DFT results

wurtzite CdO [P63mc, No. 186] (started as Cmc21) was studied in HSE06 hybrid DFT, where its calculated smallest direct gap equals 1.114 eV and its E − E_WZ equals 0.000 meV per atom. When CdO (Fm-3m) is measured, the smallest direct gap is 2.3 eV (approximate).
Cd2 S5 Te1 Zn4 [P3, No. 143] (-3% biaxial strain in the (0001) plane) was studied in DFT-LDA, where its calculated smallest direct gap equals 1.537 eV.
alpha-GeSe [Pnma] (+1.5% uniaxial strain along [010]) was studied in r2SCAN meta-GGA, where its calculated smallest direct gap equals 1.131 eV. As measured, unstrained GeSe (Pnma) has a smallest direct gap of 1.15 eV (single crystal, room-temperature absorption).
Within r2SCAN meta-GGA, Cd2 Pb3 S3 Se2 [Imm2, No. 44] (on the lattice of Cd2Hg3S3Se2) is found to have a calculated smallest direct gap of 0.654 eV.
Within HSE06 hybrid DFT, Ba1 S4 Sr1 Zr1 [I4mm, No. 107] is found to have a calculated smallest direct gap of 1.532 eV.
MoW3Se7Te [P3m1] was studied in HSE06+D3(BJ), where its calculated smallest direct gap equals 1.759 eV.
Ag2 Na2 P1 Rb2 Sb1 [Pm, No. 6] was studied in rev-vdW-DF2+U, where its calculated smallest direct gap equals 1.148 eV.
Rh1 Sn1 Te1 [P21/c, No. 14] was studied in r2SCANh, where its calculated smallest direct gap equals 0.837 eV.
Within HSE06+D3(BJ), C2H18CdN2O12S2 [P-1] (at 1 GPa) is found to have a calculated smallest direct gap of 6.728 eV and a hole effective mass (harmonic mean over directions) of 3.409 m_0.
Bi2 Ge3 O9 [P63/m, No. 176] (-3.6% biaxial strain in the (11-20) plane) was studied in r2SCAN0, where its calculated smallest direct gap equals 5.493 eV.
Within HSEsol, CIF3 [Cmc21] (-1.5% biaxial strain in the (010) plane) is found to have a calculated smallest direct gap of 4.596 eV.
Within GGA-PBEsol, As2 O8 Pb1 Ti1 [C2/m, No. 12] (+4.5% biaxial strain in the (010) plane, other dimensions held) is found to have a calculated smallest direct gap of 2.346 eV.